formula	space group	system	functional	remark	mean atomic volume [A^3/atom]	measured
Ag1 Ni1 Sn1	P42/mmc, #131	-	PET-OMat-S (machine-learned potential)	-	18.6	-
Ag1 Cu1	P-6m2, #187	-	DFT (PBEsol)	-	14.2	-
Al1 As4 Ga1 In2	P-4m2, #115	-	DFT (PBEsol)	-	25.4	-
MgCuP	P63mc	-	DFT-LDA	-	14.4	-
Bi2 Sr1 Zn2	P-3m1, #164	-	HSE12s	-	29.6	-
ZrAuGa	P63/mmc	-	PET-OMat-S (machine-learned potential)	-	18.3	-
Al1 As1 Bi1 P1	P-4m2, #115	-	DFT (PBEsol)	-	27.1	-
LiLu2RuO6	P21/c	-2.4% uniaxial strain along [010]	hybrid DFT (HSE06)	-	10.9	-
MnFeAgAl3	I4/mmm	-	hybrid DFT (HSE06)	doubtful	14.7	-
Au1 Ca1 Cu1 La1	F-43m, #216	-	DFT (PBEsol)	-	23.4	-
antiperovskite Mg3NAs	Pm-3m, #221	at 5 GPa	SevenNet-l3i5 (machine-learned potential)	-	14.5	-
MgCdSeTe	Cc	-	SevenNet-0+D3(BJ) (machine-learned potential)	-	30.1	-
In2 Ir1	P-62m, #189	-	DFT (PBEsol)	-	19.0	-
RbK3AuICl2	Pm	-	DFT (PBEsol)	-	36.1	-
La1 N3 W1	P21/m, #11	-	DFT (PBEsol)	-	16.4	-
reidite (ZrSiO4)	-	under biaxial strain of +1.6% in the (001) plane	DFT (PBEsol)	-	9.9	unstrained ZrSiO4 (I41/a): volume = 10.09 Å³/atom (diffraction)
Ge2 Zn1 Zr1	P4/nmm, #129	-	DFT-LDA	-	16.2	-
Cd1 Ga2 Se4	P-42m, #111	-	DFT (PBEsol)	-	25.3	Cd1 Ga2 Se4 (I-4): volume = 25.28 Å³/atom (diffraction)
As1 Ga1 In1 N1	Pmn21, #31	under biaxial strain of -2% in the (001) plane	DFT (r2SCAN)	-	18.4	-
Ca1 Cl1 Cs2 I3	Immm, #71	-	DFT (r2SCAN)	-	46.5	-
Cu2 Hg1 Pb1 S2 Te2	Fmm2, #42	-	DFT-LDA	-	25.1	-
fluorite-type PtSn2	Fm-3m, #225	under biaxial strain of +2.4% in the (110) plane	DFT (r2SCAN)	-	23.2	unstrained PtSn2 (Fm-3m): volume = 22.25 Å³/atom (diffraction)
K1 La1 Se2	P63/mmc, #194	-	SevenNet-0 (machine-learned potential)	-	33.0	-
O6 Si1 Sn1 Zn2	R3, #146	under biaxial strain of +1.2% in the (11-20) plane	rigid-ion Morse (force field)	-	10.0	-